{"compound": "PH3S", "space_group": "P-1", "method": "r2SCAN+D4", "volume per atom [Å^3/atom]": 14.8}
{"compound": "sodium lutetium sulfide (NaLuS2)", "space_group": "R-3m", "system": "compare: mixture", "method": "RPBE against the same mixture", "energy above the competing-phase mixture (RPBE) [meV per atom]": -146}
{"compound": "Zn3NiO4", "space_group": "Cm", "method": "r2SCAN+U", "volume per atom [Å^3/atom]": 11.7}
{"compound": "Na4IrO4", "space_group": "Pmmm", "method": "r²SCAN", "theoretical bandgap [eV]": 0.36}
{"compound": "FeNiAs2", "space_group": "Pmma", "method": "r²SCAN", "volume per atom [Å^3/atom]": 14.4}
{"compound": "HgAsO3", "space_group": "P-31m", "method": "r²SCAN", "density [g/cm3]": 6.84, "E_compound − E_competing phases [meV per atom]": -24, "atomization energy per atom [eV atom⁻¹]": 3.43}
{"compound": "ScWC", "space_group": "P4/nmm", "method": "GGA-PBE", "largest local moment [μB]": 0.06, "saturation magnetisation μ_0M_s [T]": 0.03, "magnitude of the spin polarization at the Fermi level [%]": 41, "energy change from FM to the most stable non-FM ordering [meV per magnetic atom]": 0.7}
{"compound": "potassium hexafluororhenate(IV) (K2ReF6)", "space_group": "P-3m1", "method": "GGA-PBE", "largest local moment [μB]": 1.46, "saturation magnetisation μ_0M_s [T]": 0.00, "energy change from FM to the most stable non-FM ordering [meV per magnetic atom]": -2}
{"compound": "Rb2Hg3Se4", "space_group": "Ibam", "method": "GGA-PBE", "volume per atom [Å^3/atom]": 32.8}
{"compound": "ThRu2Ge2", "space_group": "I4/mmm", "method": "r²SCAN", "bulk elastic modulus [GPa]": 164}
{"compound": "Tl3ThF7", "space_group": "Cmcm", "method": "r2SCAN+rVV10", "volume per atom [Å^3/atom]": 17.4, "measured": "Tl3ThF7 (P21/m): volume = 17.95 Å³/atom (293 K, diffraction)"}
{"compound": "NaMgCd3P3", "space_group": "R3m", "method": "r²SCAN", "density [g/cm3]": 4.42, "E_compound − E_competing phases [meV per atom]": -3, "atomization energy per atom [eV atom⁻¹]": 2.43}
{"compound": "barium tungstate (BaWO4)", "space_group": "I-42m", "method": "r²SCAN", "magnetic moment per atom [μB per atom]": 0.00}
{"compound": "rocksalt gadolinium nitride", "method": "GGA-PBE", "density [g/cm3]": 9.19, "E_compound − E_competing phases [meV per atom]": -1555, "atomization energy per atom [eV atom⁻¹]": 6.04, "D(EF) [per eV per atom]": 0.04, "measured": "density = 9.1 g/cm³ (cubic, theoretical density)"}
{"compound": "Cs4BiSbCl12", "space_group": "R-3m", "method": "r2SCAN+rVV10", "density [g/cm3]": 3.81, "E_compound − E_competing phases [meV per atom]": 12, "atomization energy per atom [eV atom⁻¹]": 3.07}
{"compound": "RuRh5IrB3", "space_group": "Cmc21", "method": "r²SCAN", "formation energy per atom [eV atom⁻¹]": -0.23}
{"compound": "NaZnP", "space_group": "P-62m", "method": "LAK", "volume per atom [Å^3/atom]": 17.8}
{"compound": "monoclinic potassium hexabromostannate", "method": "HSE", "theoretical min. direct gap [eV]": 2.82}
{"compound": "KNaSO4", "space_group": "P31c", "method": "r²SCAN", "formation energy per atom [eV atom⁻¹]": -1.98}
{"compound": "ZrPtC", "space_group": "F-43m", "method": "HSE", "theoretical bandgap [eV]": 0.29}
{"compound": "B33 ZrPt", "method": "LDA", "theoretical bandgap [eV]": 0.00, "measured": "band gap = 0 eV (a metal, no gap)"}
{"compound": "Mg3Ni4Bi3", "space_group": "P3m1", "method": "r²SCAN", "formation energy per atom [eV atom⁻¹]": -0.12}
{"compound": "lead sesquioxide (Pb2O3)", "space_group": "Pmn21", "method": "r2SCAN+rVV10", "density [g/cm3]": 9.11, "E_compound − E_competing phases [meV per atom]": 70, "atomization energy per atom [eV atom⁻¹]": 4.03, "measured": "Pb2O3 (P21/c): density = 10.05 g/cm³ (298 K)"}
{"compound": "Mn3Cr2Si3O12 garnet", "method": "r2SCAN+U", "G [GPa]": 78.3, "Young modulus [GPa]": 204}